First-principles data

Sc3Te2Se (P-3m1), uniaxial [0001] strain of -4.5%, laterally clamped by rev-vdW-DF2 → density of states within about 0.2 eV of the Fermi level 0.693 states/eV per atom, energy relative to the unstrained cell 15.87 meV/atom, uniaxial stress, positive in tension -4.863 GPa
RbSrCaO6I (R3) by HLE16 → mean electronic relative permittivity 2.759, long-wavelength refractive index (mean over directions) 1.661, birefringence (extraordinary less ordinary index) 0.043
NiCuSn4 (P4/mmm), +1.2% shear strain between [110] and [001] by DFT (PBEsol) → density of states within about 0.2 eV of the Fermi level 0.363 states/eV per atom, energy relative to the unstrained cell 0.217 meV/atom, shear stress 0.282 GPa
Mg4IrCuSn2 (P-6m2) by MS-PBEl → volume 19.4 Å³/atom
CuInTe2 (I-42d) by hybrid DFT (HSE06) → calculated smallest direct gap 1.038 eV [measured: band gap 1.0 eV]
barium molybdate (P21/m) by mBEEF → calculated band gap 4.55 eV [measured: BaMoO4 (scheelite, I41/a): optical gap 4.3 eV (powder, solid-state synthesis at 900 C, crystallite size 154 nm, UV-Vis absorption)]
Cd2Zn2SeTe3 (R3m) by DFT (r2SCAN) → electron effective mass 0.10 m_e
K2CaCl4 (C2/m) by vdW-DF3-opt2 → volume 27.5 Å³/atom
C54 TiSi2 (Fddd), +1.2% uniaxial strain along [100] by hybrid DFT (HSE06) → lowest optical phonon at the zone centre (negative if imaginary) 187.6 cm⁻¹
Ti2Mo2GeSi (P4mm), on the lattice of Ti2V2GeSi by DFT (r2SCAN) → calculated band gap 0.00 eV
NiCo4Pd (P2/m) by DFT-LDA → density of states within about 0.2 eV of the Fermi level 0.934 states/eV per atom, spin polarisation near the Fermi level -64.77 %, largest spin moment on one atom 1.661 μB
Mg2CuSn (P4/mmm) by vdW-DF3-opt2 → volume 19.4 Å³/atom